Ba2Re6S11 (R-3c): theory against experiment

Volume. Calculations give 20.86 Å³/atom with r2SCAN. In the lab it is 20.44 Å³/atom (diffraction) and 20.41 Å³/atom (diffraction).